Calculated properties

compound  space group  theory  average volume per atom [Å^3/atom]  experiment
Li2Si2O5  P-4  r²SCAN  11.8  Li2Si2O5 (Ccc2): volume 11.23 Å³/atom (293 K, diffraction)
Fe2KO3  P2_1/m  r2SCAN+U  11.9  -
CoK2I3Br2  P-4  r2SCAN+U  43.8  -
BeSO4  P3_121  GGA-PBE  11.2  BeSO4 (I-4): volume 11.59 Å³/atom (diffraction)
Pt4Mn3  I4/mmm  GGA-PBE  14.7  -
ordered Cs0.75Rb0.25Au  Pm-3m  GGA-PBE  49.9  -
V3Re2Os2Al  R-3m  r²SCAN  13.7  -
NpCuCsTe3  Cmcm  r2SCAN+rVV10  34.5  -